Calculated properties

Within DFT (PBEsol), Rb4SiCN4 (space group C2/m) is found to have an electron effective mass of 0.60 m_e. Within PBEsol+DMFT, the Hf-Ru-Au compound Hf3Ru2Au (space group P4/mmm) is found to have a long-time d-shell moment in the paramagnet (maximum over sites) of 0.076 μB, a largest unscreened (instantaneous) d-shell local moment of 1.465 μB and a quasiparticle mass renormalisation of 1.032. CrNi2 (space group P63/mmc) was studied in HSE06 hybrid DFT (remark: doubtful: the cell isn't fully relaxed), where its computed Eg equals 0.00 eV. BaVZnF6 (barium vanadium zinc fluoride) (space group P312) was studied in MACE-MPA-0+D3(BJ) (machine-learned potential), where its bulk elastic modulus equals 61 GPa. LiAg2Al3O6 (lithium silver aluminum oxide) (space group C2/m) (keeping the LiAg2Ga3O6 lattice) was studied in DFT (PBEsol) (remark: without LO-TO splitting), where its maximum zone-center phonon frequency (no LO-TO splitting) equals 649 cm^-1. Within PET-MAD-S 1.6 (machine-learned potential), Tl2SrSnTe4 (thallium strontium tin telluride) (space group I-42m) is found to have a lowest zone-center optical phonon frequency (negative if imaginary) of 20.37 cm^-1. Within HSE06 hybrid DFT, TaSi2C3 (space group P3m1) is found to have a formation enthalpy of -0.03 eV atom⁻¹. Within PET-OMat-S (machine-learned potential), SrLaCu2As2 (strontium lanthanum copper arsenide) (space group P-3m1) is found to have an arithmetic mean of the Voigt and Reuss shear moduli of 45.41 GPa, a Hill-averaged Young's modulus of 111.6 GPa, an elastic stiffness constant C11 of 146.1 GPa, an elastic stiffness constant C12 of 39.50 GPa, an elastic stiffness constant C13 of 38.83 GPa and an elastic stiffness constant C33 of 100.9 GPa. Within DFT-LDA, H4SnNCl3 (space group R3) (remark: doubtful: it relaxed to a cell whose proportions differ from the given one's by over 8%) is found to have a computed direct band gap of 1.482 eV. Mg3Zr2Ru (space group P4/mmm) was studied in PBEsol+DMFT, where its long-time d-shell moment in the paramagnet (maximum over sites) equals 0.087 μB, its largest unscreened (instantaneous) d-shell local moment equals 1.485 μB and its quasiparticle mass renormalisation equals 1.023. Within r2SCAN meta-GGA, MgGeP2O8 (space group C2/m) (under uniaxial strain of +2% in the [001] direction, other dimensions fixed) is found to have a computed Eg of 4.30 eV. the Ni-Ag compound NiAg (space group R-3m) was studied in HSE06 hybrid DFT, where its atomic volume equals 14.6 A^3/atom. Sr2ScRuO6 (strontium scandium ruthenium oxide) (space group Fm-3m) (keeping the Ba2ScRuO6 lattice) was studied in r2SCAN meta-GGA (remark: without LO-TO splitting), where its maximum zone-center phonon frequency (no LO-TO splitting) equals 763 cm^-1. Within HSE06 hybrid DFT, the Ta-Nb compound TaNb (space group P21/m) is found to have a bulk elastic modulus of 192 GPa. Within r2SCAN meta-GGA, Ni4BC (space group P4/mmm) is found to have a lowest zone-center optical phonon frequency (negative if imaginary) of 79.73 cm^-1. La2MgZnN (lanthanum magnesium zinc nitride) (space group P4/mmm) (under 1.5 GPa) was studied in DFT (PBEsol), where its atomic volume equals 21.5 A^3/atom. Experiment gives GeSe (Pnma) a volume of 22.91 Å³/atom (diffraction). Within r2SCAN+rVV10, hexagonal germanium(II) selenide is found to have an atomic volume of 23.7 A^3/atom. Pb2ZnO2Br2 (space group C2/m) was studied in rVV10, where its bulk elastic modulus equals 43 GPa. Within DFT (PBEsol), Hg6S5Se (space group C222) is found to have an atomic volume of 25.9 A^3/atom. Within DFT (PBEsol), the V-Ag-Ni compound V6AgNi (space group Pm-3) is found to have a bulk elastic modulus of 201 GPa. Y2BiSbS6 (space group Pm) was studied in DFT (PBEsol), where its bulk elastic modulus equals 63 GPa. CoPt2 (space group Immm) was studied in r2SCAN meta-GGA (remark: without LO-TO splitting), where its maximum zone-center phonon frequency (no LO-TO splitting) equals 191 cm^-1. Within HSE06 hybrid DFT, the Nb-Pd compound Nb3Pd2 (space group I4/mmm) is found to have an atomic volume of 16.4 A^3/atom. Within DFT (PBEsol), TiPtAl2 (space group P4/mmm) is found to have a ρλ along the c-axis of 18.20 10⁻¹⁶ Ω m², a VRH Poisson's ratio of 0.317, a vL (polycrystal) of 5.344 km s⁻¹, a polycrystalline transverse sound velocity of 2.767 km s⁻¹ and a Debye temperature from elastic wave velocities of 373.6 K. Within r2SCAN meta-GGA, K2AlTlTe4 (potassium aluminum thallium telluride) (space group I-42m) (remark: doubtful) is found to have a direction-averaged optical dielectric constant of 7.128 and an orientationally averaged refractive index in the long-wavelength limit of 2.670. Pb2CdSn3S6 (space group C2/m) was studied in DFT-LDA, where its atomic volume equals 23.5 A^3/atom. Cu2AlSi (copper aluminum silicide) (space group Fm-3m) was studied in HSE06 hybrid DFT, where its lowest zone-center optical phonon frequency (negative if imaginary) equals 75.73 cm^-1. Within N12, the La-Pd-Bi compound LaPdBi2 (space group P4/nmm) is found to have a lowest zone-center optical phonon frequency (negative if imaginary) of 22.96 cm^-1. Within HSE06 hybrid DFT, PbCd3S4 (lead cadmium sulfide) (space group Cm) (+1% (100) biaxial strain) is found to have a lattice parameter a of 15.14 Å, a b of 4.301 Å, a lattice constant c of 7.044 Å, a D_calc of 5.188 g/cm³, an average nearest-neighbor distance ⟨dNN⟩ of 2.572 Å and a shortest center-to-vertex distance in the Cd coordination polyhedron of 2.517 Å. MgCd3S4 (space group P-43m) was studied in HSE06 hybrid DFT, where its computed direct band gap equals 2.674 eV. Within r2SCAN meta-GGA, MgGa2Te2Se2 (space group C2) is found to have an atomic volume of 29.1 A^3/atom. L12 Ni3Ge (space group Pm-3m) was studied in OFR2, where its atomic volume equals 11.0 A^3/atom.